{"compound": "NbMo7", "space_group": "P4/mmm", "system": "Ta substituting for Nb, 1 in 4", "method": "HSE06", "density of states within about 0.4 eV of the Fermi level [states/eV per atom]": 0.399}
{"compound": "trirutile Ta₂VO₆", "system": "Cl_O (site 2 of 2), 1 in 24", "method": "r2SCAN+rVV10", "remark": "not the ground state", "net spin moment of the cell [μB]": 11, "largest spin moment on one atom [μB]": 2.217}
{"compound": "HfPo", "space_group": "Fm3̄m", "system": "(001)-oriented surface, 11.9 Å film", "method": "PBEsol", "work function [eV]": 3.62}
{"compound": "Ag4Zn2Ga5", "space_group": "C2/m", "system": "(001) surface, 18.9 Å film", "method": "r2SCAN+SOC", "calculated band gap [eV]": 0.00}
{"compound": "Ca₂Pd₃Si", "space_group": "R3̄m", "system": "As_Si, 1 in 4", "method": "r²SCAN", "lattice constant a [Å]": 5.590, "lattice constant c [Å]": 12.20, "mean distance from the doped site to its 6 nearest neighbours [Å]": 2.708, "change in volume per atom [%]": 0.889}
{"compound": "Hf₂Zr₂S₇Se", "space_group": "Cm", "method": "HSE06+D3(BJ)", "calculated band gap [eV]": 1.59}
{"compound": "ScTaO₄", "space_group": "P2/m", "system": "2D slab, 1 layer", "method": "LDA", "electron affinity [eV]": 4.76}
{"compound": "Ga₁₂Sn₃Sb₆TeS₂", "space_group": "Fmm2", "method": "PBEsol", "mean distance from S to its 4 nearest neighbours [Å]": 2.489}
{"compound": "Hf₂MoPt", "space_group": "P4/mmm", "system": "neutral Pt_Hf, 32-atom cell", "method": "PBEsol", "density of states within about 0.4 eV of the Fermi level [states/eV per atom]": 0.711}
{"compound": "Mn₂AlB₂ MAB phase", "system": "Pd_Al, 1 in 5", "method": "HSEsol", "density of states within about 0.4 eV of the Fermi level [states/eV per atom]": 0.194, "spin polarisation near the Fermi level [%]": -26.75, "net spin moment of the cell [μB]": 30.28, "largest spin moment on one atom [μB]": 3.217}
{"compound": "InSn₃", "system": "(0001)-oriented film, about 11 Å thick, with Pb for the outermost In", "method": "HSE06", "remark": "doubtful: this k-mesh is coarse for a metal", "work function [eV]": 4.01}
{"compound": "CoAg₃Zn₄", "space_group": "P4/mmm", "system": "(110)-oriented surface, 10.1 Å film", "method": "PBEsol", "work function [eV]": 4.55}
{"compound": "MgNi₂Al", "space_group": "Fm3̄m", "system": "neutral Al_Mg, 32-atom cell", "method": "HISS", "density of states within about 0.4 eV of the Fermi level [states/eV per atom]": 0.367}
{"compound": "TlSe-type TlS", "method": "PBEsol", "calculated band gap [eV]": 0.25, "experiment": "band gap = 1.1 eV (single crystal)"}
{"compound": "Ba3Ca4", "space_group": "I4/mmm", "system": "(101) surface, 9.2 Å film", "method": "r²SCAN", "density of states within about 0.2 eV of the Fermi level [states/eV per atom]": 1.348}
{"compound": "RbKMg6Cd2P6", "space_group": "Fmm2", "method": "PBEsol", "mean electron mass [m_e]": 0.39}